Calculated properties

SCAN+rVV10 predicts that Sr₃AsP [Pmmn] has a volume of 31.9 Å³/atom.

PBEsol+D3(BJ) predicts that Be₂MgSeS₂ [Cc] (under uniaxial strain of -2.4% in the [001] direction) has a calculated bandgap of 2.66 eV.

PBEsol predicts that Al₅AsSb₄ [R3m] (under uniaxial strain of +1% in the [1-100] direction) has a calculated bandgap of 0.36 eV.

MACE-MPA-0 (machine-learned potential) predicts that rubidium palladium hydride (RbPdH₃) [P6₃/mmc] has an incompressibility of 27 GPa.

TASK gives barium strontium germanide (BaSrGe) [F-43m] (remark: doubtful) an orientationally averaged effective hole mass (harmonic average) of 0.791 m0.

PBEsol gives Zr3GaC [Pm-3m] an incompressibility of 146 GPa.

r2SCAN predicts that In₂Zn₂NiPdTi₂ [P-4m2] has an E_f of -0.30 eV atom⁻¹.

r2SCAN predicts that CsCl-type RhIn [Pm-3m] (-1% biaxial strain in the (001) plane) has a density of states within about 0.2 eV of the Fermi energy of 0.429 states/eV per atom, a ⟨v_F⟩ of 5.216 10⁵ m/s, a strain energy of -1.447 meV/atom and a ⟨σ_∥⟩ (tension positive) of 0.681 GPa.

PET-OMat-S+D3(BJ) (machine-learned potential) gives Sr₂SSe [P4/mmm] (biaxial ε_∥ = -1.5%, (110) plane) a strain energy of 5.260 meV/atom and a ⟨σ_∥⟩ (tension positive) of -2.068 GPa.

PET-MAD-S 1.6 (machine-learned potential) predicts that SrLa3Al8 [P3m1] has a G_Hill of 34.44 GPa, a Young's modulus (Voigt–Reuss–Hill average) of 84.76 GPa, a C11 of 99.49 GPa, a C12 of 26.78 GPa, a C13 of 35.47 GPa and a C33 of 78.57 GPa.

PBEsol predicts that Fe2BiSbO8 [Immm] (+0.8% uniaxial strain along [100]) has a largest local spin magnetic moment μ_spin of 1.799 Bohr magnetons, a strain energy of 0.521 meV/atom and a uniaxial tensile stress (negative in compression) of 1.907 GPa.

As measured, unstrained Cu3SbS4 (I-42m) has a volume of 19.55 Å³/atom (diffraction). PBEsol predicts that Cu₃SbS₄ [P-43m] (under uniaxial strain of -2.4% in the [111] direction) has a volume of 18.8 Å³/atom.